First-principles data

Q: What does r²SCAN+rVV10 give for Sn2InZn8BiO8 [Cm] (NSP calculation)?
A: The volume per atom is 15.0 Å^3/atom.

Task: estimate the HSE06+D3 result for Sr4Bi2S7 (strontium bismuth sulfide) [R-3m].
Answer: volume per atom 25.6 Å^3/atom

Q: What does r²SCAN give for Au3Ta16Ge3C8 [Imm2]?
A: The volume per atom is 14.6 Å^3/atom.

Task: estimate the r²SCAN+rVV10 result for Al2InMgAsSe4 [P1].
Answer: volume per atom 25.8 Å^3/atom

Q: What does r²SCAN+rVV10 give for ordered GeTe0.5S0.5 [P21/c]?
A: The volume per atom is 25.2 Å^3/atom.

Q: What does r²SCAN+rVV10 give for La3Au3Sb4 (lanthanum gold antimonide) [I-43d]?
A: The volume per atom is 26.3 Å^3/atom.

Q: What does r²SCAN give for Ni3SnGe (nickel tin germanide) [P-6m2]?
A: The volume per atom is 13.8 Å^3/atom.

Q: What does r²SCAN+U give for TlAl7Cr7SnSb8O48 [C2]?
A: The volume per atom is 10.3 Å^3/atom.

Q: What does r²SCAN give for Ag3Cr2O8 (silver chromium oxide) [P21/c]?
A: The volume per atom is 14.5 Å^3/atom.

Q: What does r²SCAN+U+rVV10 give for Cu2Si2O5 [Aea2]?
A: The volume per atom is 13.5 Å^3/atom.

Task: estimate the r²SCAN+rVV10 result for CuCs3Si2Te2S4 [C2/c].
Answer: volume per atom 32.1 Å^3/atom

Q: What does r²SCAN+rVV10 give for CuSbN2F6 [Pnma]?
A: The volume per atom is 14.9 Å^3/atom.

Task: estimate the r²SCAN result for Al8Ge (aluminum germanide) [I4/mmm].
Answer: volume per atom 16.1 Å^3/atom

Task: estimate the r²SCAN+U result for Ba2MgCrO6 (barium magnesium chromium oxide) [Fm-3m].
Answer: volume per atom 12.5 Å^3/atom

Q: What does r²SCAN give for CoRuAs (cobalt ruthenium arsenide) [P-62m]?
A: The volume per atom is 12.9 Å^3/atom.

Q: What does r²SCAN give for Cs2GeAs2 [Ibam]?
A: The volume per atom is 37.4 Å^3/atom.

Task: estimate the r²SCAN+rVV10 result for RbSn2CN3H6Br6 [R3].
Answer: volume per atom 22.1 Å^3/atom

Q: What does HSE give for Cu2SrBaTeSeF2 [P4/nmm]?
A: The volume per atom is 20.9 Å^3/atom.

Task: estimate the r²SCAN result for Nb2SiBAs2 [P-4m2].
Answer: volume per atom 14.8 Å^3/atom

Q: What does HSE give for Li2GdAlO4 (lithium gadolinium aluminum oxide) [I-42m]?
A: The volume per atom is 10.4 Å^3/atom.

Task: estimate the r²SCAN+U result for Ba2NiPtO6 [R-3m].
Answer: volume per atom 13.7 Å^3/atom

Task: estimate the r²SCAN result for SrTmCuS3 (strontium thulium copper sulfide) [Cmcm].
Answer: volume per atom 21.2 Å^3/atom

Q: What does r²SCAN+rVV10 give for Li2Pd5AlI4 [I4/mmm]?
A: The volume per atom is 22.9 Å^3/atom.

Q: What does r²SCAN give for Ag2Ca6SbTe9 [P-31m]?
A: The volume per atom is 31.1 Å^3/atom.

Task: estimate the r²SCAN result for CaIrO3 (calcium iridium oxide) [P21/c].
Answer: volume per atom 11.9 Å^3/atom
In the lab, CaIrO3 (Cmcm) shows a volume of 11.34 Å³/atom (diffraction).

Q: What does r²SCAN give for Al2CS [P-4m2]?
A: The volume per atom is 15.2 Å^3/atom.

Q: What does r²SCAN+rVV10 give for chalcopyrite GaCuTe2?
A: The volume per atom is 26.9 Å^3/atom.

Q: What does r²SCAN give for Nb5Ga2C4 (niobium gallium carbide) [P63/mmc]?
A: The volume per atom is 13.3 Å^3/atom.

Task: estimate the r²SCAN result for o-Zr3N4.
Answer: volume per atom 12.4 Å^3/atom
Experimentally, Zr3N4 (I-43d) has a volume of 10.94 Å³/atom (diffraction).

Q: What does r²SCAN give for HoMg2 [P63/mmc]?
A: The volume per atom is 25.5 Å^3/atom.

Task: estimate the r²SCAN result for MgLa2Te3Se [Pnma].
Answer: volume per atom 37.6 Å^3/atom

Q: What does r²SCAN give for Rb2PaTaO6 [Imma]?
A: The volume per atom is 17.2 Å^3/atom.